Computed values

DFT-r2SCAN gives SrSF (Cmce) a bulk-to-shear modulus ratio of 2.06, a longitudinal speed of sound of 5.12 km s⁻¹, a S-wave velocity V_S of 2.78 km s⁻¹, an average sound velocity of 3.10 km s⁻¹, a Θ_D of 340 K and a minimum phonon thermal conductivity of 0.80 W/mK.
DFT-r2SCAN gives LuNi2 Laves phase (remark: metallic, and in good metals electrons carry most of the heat) a bulk-to-shear modulus ratio of 2.45, a longitudinal speed of sound of 4.43 km s⁻¹, a S-wave velocity V_S of 2.28 km s⁻¹, an average sound velocity of 2.55 km s⁻¹, a Θ_D of 313 K and a minimum phonon thermal conductivity of 0.85 W/mK. Measurements on LuNi2 (F-43m) find a Debye temperature of 278 K (polycrystal, calorimetric, Cp/T against T² below 4 K).
DFT-r2SCAN predicts that barium hexafluorosilicate (BaSiF6) (Fm-3m) has a bulk-to-shear modulus ratio of 2.92, a longitudinal speed of sound of 4.88 km s⁻¹, a S-wave velocity V_S of 2.37 km s⁻¹, an average sound velocity of 2.66 km s⁻¹, a Θ_D of 293 K and a minimum phonon thermal conductivity of 0.73 W/mK.
DFT-r2SCAN predicts that BiO2 (I41/amd) (remark: metallic, and in good metals electrons carry most of the heat) has a bulk-to-shear modulus ratio of 6.37, a longitudinal speed of sound of 4.27 km s⁻¹, a S-wave velocity V_S of 1.54 km s⁻¹, an average sound velocity of 1.75 km s⁻¹, a Θ_D of 201 K and a minimum phonon thermal conductivity of 0.61 W/mK.
DFT-r2SCAN gives Zr2PdGa3 (Cm) (remark: metallic, and in good metals electrons carry most of the heat) a bulk-to-shear modulus ratio of 2.06, a longitudinal speed of sound of 5.24 km s⁻¹, a S-wave velocity V_S of 2.84 km s⁻¹, an average sound velocity of 3.17 km s⁻¹, a Θ_D of 364 K and a minimum phonon thermal conductivity of 0.90 W/mK.
DFT-r2SCAN gives Zr4Cu3 (I4/mmm) (remark: metallic, and in good metals electrons carry most of the heat) a bulk-to-shear modulus ratio of 2.51, a longitudinal speed of sound of 4.97 km s⁻¹, a S-wave velocity V_S of 2.54 km s⁻¹, an average sound velocity of 2.84 km s⁻¹, a Θ_D of 322 K and a minimum phonon thermal conductivity of 0.81 W/mK.
DFT-r2SCAN predicts that HfTa5Nb6 (Immm) (remark: metallic, and in good metals electrons carry most of the heat) has a bulk-to-shear modulus ratio of 4.05, a longitudinal speed of sound of 4.35 km s⁻¹, a S-wave velocity V_S of 1.87 km s⁻¹, an average sound velocity of 2.12 km s⁻¹, a Θ_D of 239 K and a minimum phonon thermal conductivity of 0.65 W/mK.
r2SCAN+U predicts that Fe3(PO4)2(OH)2 (P21/c) has a bulk-to-shear modulus ratio of 2.04, a longitudinal speed of sound of 6.84 km s⁻¹, a S-wave velocity V_S of 3.73 km s⁻¹, an average sound velocity of 4.16 km s⁻¹, a Θ_D of 565 K and a minimum phonon thermal conductivity of 1.7 W/mK.
DFT-r2SCAN predicts that BaCa2Si6 (Immm) (remark: metallic, and in good metals electrons carry most of the heat) has a bulk-to-shear modulus ratio of 1.76, a longitudinal speed of sound of 5.75 km s⁻¹, a S-wave velocity V_S of 3.26 km s⁻¹, an average sound velocity of 3.63 km s⁻¹, a Θ_D of 378 K and a minimum phonon thermal conductivity of 0.83 W/mK.
r2SCAN+rVV10 predicts that Ag2TeSe2 (C2/m) (remark: metallic, and in good metals electrons carry most of the heat) has a bulk-to-shear modulus ratio of 5.90, a longitudinal speed of sound of 3.29 km s⁻¹, a S-wave velocity V_S of 1.22 km s⁻¹, an average sound velocity of 1.39 km s⁻¹, a Θ_D of 144 K and a minimum phonon thermal conductivity of 0.38 W/mK.
DFT-r2SCAN gives K7CaLu2B15O30 (R32) a bulk-to-shear modulus ratio of 2.17, a longitudinal speed of sound of 5.08 km s⁻¹, a S-wave velocity V_S of 2.71 km s⁻¹, an average sound velocity of 3.03 km s⁻¹, a Θ_D of 379 K and a minimum phonon thermal conductivity of 1.0 W/mK.
DFT-r2SCAN gives MgZn7 (Fm-3m) (remark: metallic, and in good metals electrons carry most of the heat) a bulk-to-shear modulus ratio of 5.13, a longitudinal speed of sound of 3.79 km s⁻¹, a S-wave velocity V_S of 1.49 km s⁻¹, an average sound velocity of 1.69 km s⁻¹, a Θ_D of 203 K and a minimum phonon thermal conductivity of 0.62 W/mK.
r2SCAN+rVV10 predicts that InPS4 (C2/m) has a bulk-to-shear modulus ratio of 1.80, a longitudinal speed of sound of 3.75 km s⁻¹, a S-wave velocity V_S of 2.12 km s⁻¹, an average sound velocity of 2.36 km s⁻¹, a Θ_D of 248 K and a minimum phonon thermal conductivity of 0.55 W/mK.
DFT-r2SCAN gives Dy3GaO6 (Cmc21) a bulk-to-shear modulus ratio of 2.24, a longitudinal speed of sound of 5.52 km s⁻¹, a S-wave velocity V_S of 2.92 km s⁻¹, an average sound velocity of 3.26 km s⁻¹, a Θ_D of 411 K and a minimum phonon thermal conductivity of 1.1 W/mK.
DFT-r2SCAN gives BaCa2Au2 (Cmc21) (remark: metallic, and in good metals electrons carry most of the heat) a bulk-to-shear modulus ratio of 2.86, a longitudinal speed of sound of 2.62 km s⁻¹, a S-wave velocity V_S of 1.28 km s⁻¹, an average sound velocity of 1.44 km s⁻¹, a Θ_D of 135 K and a minimum phonon thermal conductivity of 0.29 W/mK.
DFT-r2SCAN gives SrBiO3 (C2/m) a bulk-to-shear modulus ratio of 2.46, a longitudinal speed of sound of 5.06 km s⁻¹, a S-wave velocity V_S of 2.60 km s⁻¹, an average sound velocity of 2.91 km s⁻¹, a Θ_D of 346 K and a minimum phonon thermal conductivity of 0.91 W/mK.